| Compound | Space group | Case | Functional | Result | experiment |
|---|---|---|---|---|---|
| tetragonal Lu4Ir2AgAuC2 | I4/mmm | - | vdW-DF-C09 | density of states within about 0.2 eV of the Fermi energy 0.275 states/eV per atom | - |
| tetragonal Pd2NiRu5 | I4/mmm | - | WC | density of states within about 0.2 eV of the Fermi energy 1.411 states/eV per atom | - |
| hcp gold | - | - | hybrid DFT (HSE06) | density of states within about 0.2 eV of the Fermi energy 0.250 states/eV per atom; mean Fermi speed 15.07 10⁵ m/s | - |
| trigonal La3As2Bi | P-3m1 | - | LDA+U | density of states within about 0.2 eV of the Fermi energy 0.220 states/eV per atom | - |
| rhombohedral Zr2CO | R-3m | -0.5% uniaxial strain along [0001] | DFT (LDA) | density of states within about 0.2 eV of the Fermi energy 0.297 states/eV per atom; mean Fermi speed 6.696 10⁵ m/s | - |
| α′-Ag3In | Pm-3m | +1% uniaxial strain along [111] | WC | density of states within about 0.2 eV of the Fermi energy 0.298 states/eV per atom; mean Fermi speed 12.19 10⁵ m/s | - |
| Sr2PtZn | Amm2 | - | DFT (LDA) | density of states within about 0.2 eV of the Fermi energy 0.557 states/eV per atom; mean Fermi speed 4.574 10⁵ m/s | - |
| V3Fe | Pm-3n | -0.75% biaxial strain in the (001) plane | r2SCAN+rVV10 | density of states within about 0.2 eV of the Fermi energy 0.744 states/eV per atom; E(ε) − E(0) 2.111 meV per atom; mean biaxial stress (tension positive) -3.809 GPa | - |
| tetragonal Pd4Ni | I4/mmm | -1% uniaxial strain along [110] | DFT-PBEsol | density of states within about 0.2 eV of the Fermi energy 1.620 states/eV per atom; spin polarization near EF -42.54 %; highest spin moment of any atom 0.921 Bohr magnetons; E(ε) − E(0) 0.547 meV per atom; uniaxial stress σ (positive in tension) -1.269 GPa | - |
| tetragonal Zr2N | I4_1/amd | - | DFT (LDA) | density of states within about 0.2 eV of the Fermi energy 0.420 states/eV per atom | - |
| cubic nickel disilicide (NiSi2) | Fm-3m | - | MS-PBEl | density of states within about 0.2 eV of the Fermi energy 0.292 states/eV per atom; mean Fermi speed 6.462 10⁵ m/s; ħω_p (directional average) 5.479 eV; direction-averaged ρλ 13.14 10⁻¹⁶ Ω m² | plasma energy = 4.6 eV |
| hexagonal Zr3NiAgCuAl3 | P-6 | - | vdW-DF2 | density of states within about 0.2 eV of the Fermi energy 0.577 states/eV per atom | - |